Simulation summary

r2SCAN predicts that InAu5F8 (space group No. 12) has a volume of 18 Å³ per atom.
r2SCAN predicts that ZnW2C (space group No. 166) has a density of states within about 0.2 eV of the Fermi level of 0.449 states/eV per atom, a mean Fermi velocity of 3.920 10⁵ m/s, a shear modulus (Hill average) of 83.14 GPa, a Young's modulus (Hill average) of 222.3 GPa, an elastic constant C11 of 374.6 GPa and an elastic constant C12 of 138.7 GPa.
PBEsol+DMFT predicts that Pt12CuNi2 (space group I4/m) has a largest lasting moment of a d shell in the paramagnet of 0.387 μB, a largest instantaneous moment of a d shell of 1.048 μB and a mass enhancement of the quasiparticles of 1.225.
PBEsol predicts that IrNi5 (space group P-62m) (at 16 GPa) has a lattice constant a of 4.252 Å, a lattice constant c of 4.029 Å, a density of 12.79 g/cm³, a mean distance to the nearest neighbour of 2.446 Å, a shortest distance from Ni to its first shell of neighbours of 2.438 Å and a longest distance from Ni to its first shell of neighbours of 2.489 Å.
HISS+SOC gives ZnCo2W (space group No. 123) (-2.4% biaxial strain in the (001) plane, other dimensions held) a density of states within about 0.2 eV of the Fermi level of 0.399 states/eV per atom and a mean Fermi velocity of 6.843 10⁵ m/s.
PET-OMat-S (machine-learned potential) predicts that LaAsSb (space group P4/nmm) has a volume of 28 Å³ per atom.
PBEsol predicts that HfTa2TiO8 (space group P2/m) has a magnetic moment of 0.1 μB per atom.
PBEsol gives InRuSe4 (space group No. 14) a density of states within about 0.4 eV of the Fermi level of 0.417 states/eV per atom.
LDA+SOC predicts that BaAgZn2 (space group R-3m) has a volume of 23 Å³ per atom.
PBEsol gives YC2 (space group No. 15) a density of 4.605 g/cm³, a mean distance to the nearest neighbour of 1.657 Å, a lattice constant a of 6.216 Å, a lattice constant b of 4.060 Å, a lattice constant c of 6.673 Å and a β of the conventional cell of 104.7 °. When YC2 (tetragonal, I4/mmm) is measured, the density is 4.53 g/cm³ (theoretical).
PET-OMat-S (machine-learned potential) predicts that Pb7S5Se2 (space group No. 166) has a shear modulus (Hill average) of 25.22 GPa, a Young's modulus (Hill average) of 64.37 GPa, an elastic constant C11 of 79.64 GPa, an elastic constant C12 of 25.82 GPa, an elastic constant C13 of 37.96 GPa and an elastic constant C33 of 68.43 GPa.
PBEsol predicts that infinite-layer CuSrO2 has a bulk modulus of 123 GPa.
PBEsol predicts that MgHfSi2O7 (space group C2) has a volume of 11 Å³ per atom.
PET-OMat-S (machine-learned potential) gives Ni2PtTiSi4 (space group No. 6) (remark: without LO-TO splitting) a highest zone-center phonon of 396 cm⁻¹.
r2SCAN gives BeCd6S7 (space group R3) a formation energy of -0.8 eV per atom.
SCAN predicts that IrGe (space group No. 62) (+1.8% shear strain between [100] and [001]) has a density of states within about 0.2 eV of the Fermi level of 0.509 states/eV per atom.
MACE-MPA-0 (machine-learned potential) gives HfNiGa (space group P-62m) (+2% uniaxial strain along [0001]) a volume of 16 Å³ per atom.
SevenNet-l3i5 (machine-learned potential) gives Pb3HgSe2Te2 (space group No. 65) (+2.4% biaxial strain in the (010) plane, other dimensions held) an energy relative to the unstrained cell of 11.98 meV/atom and a mean in-plane stress, positive in tension of 2.365 GPa.
PBEsol predicts that ordered Cs2CuP0.5Sb0.5 (space group No. 38) (remark: doubtful) has a static dielectric constant of 13.
r2SCAN predicts that Co2Mg2Si (space group No. 127) has a density of states within about 0.2 eV of the Fermi level of 0.639 states/eV per atom, a shear modulus (Hill average) of 65.70 GPa, a Young's modulus (Hill average) of 166.9 GPa, an elastic constant C11 of 223.9 GPa, an elastic constant C12 of 137.7 GPa and an elastic constant C13 of 49.89 GPa.
GFN1-xTB (tight binding) gives Pt2SnWS8 (space group No. 12) a volume of 20 Å³ per atom.
PBEsol gives Cs2SeS2 (space group No. 36) a hole mass (harmonic mean over directions) of 2.250 m_e.
MACE-MPA-0 (machine-learned potential) gives ordered Ta1.5Nb0.5WPt (space group No. 25) a shear modulus (Hill average) of 74.72 GPa, a Young's modulus (Hill average) of 203.6 GPa, a Poisson's ratio (Hill average) of 0.362, a longitudinal speed of sound in a polycrystal of 4.506 km/s, a transverse speed of sound in a polycrystal of 2.093 km/s and an elastic Debye temperature of 273.1 K.
LDA gives 1T-TaS2 (space group No. 164) (-2.25% uniaxial strain along [11-20]) a calculated band gap of 0.0 eV.
HSE06 predicts that CrO (space group No. 131) has a calculated band gap of 3.1 eV.
r2SCAN predicts that Al7Co2Mn2 (space group No. 12) (+2% biaxial strain in the (001) plane) has a volume of 14 Å³ per atom.
MACE-MPA-0 (machine-learned potential) gives AlCuO2 (space group No. 160) a bulk modulus of 111 GPa. Measurements on AlCuO2 (R-3m) find a bulk modulus of 200 GPa (high-pressure X-ray diffraction).
HSE06 gives CdGeAs2 (space group No. 115) (on the lattice of ZnGeAs2) a calculated band gap of 0.0 eV. In experiments on unstrained CdGeAs2 (phase not stated), the band gap is 0.53 eV (crystalline state, from electrical measurements).
r2SCAN gives B35 FeGe (-1.5% uniaxial strain along [0001]) a density of states within about 0.2 eV of the Fermi level of 0.536 states/eV per atom, a spin polarisation near the Fermi level of -0.74 %, a largest spin moment on one atom of 2.336 μB, an energy relative to the unstrained cell of 2.574 meV/atom and a uniaxial stress, positive in tension of -3.399 GPa. As measured, unstrained FeGe (hexagonal, P6/mmm) has an ordered moment of 1.7 μB (for Fe, neutron diffraction).
PET-OMAD-S (machine-learned potential) gives AuAgNa8Br6 (space group No. 71) (remark: without LO-TO splitting) a highest zone-center phonon of 198 cm⁻¹.
HSE06 gives Mo2Ca2NO5 (space group No. 123) a formation energy of -2.1 eV per atom.
N12 gives ordered Zr0.5Ti0.5SnSe (space group No. 99) (at 3 GPa) a density of states within about 0.2 eV of the Fermi level of 0.415 states/eV per atom.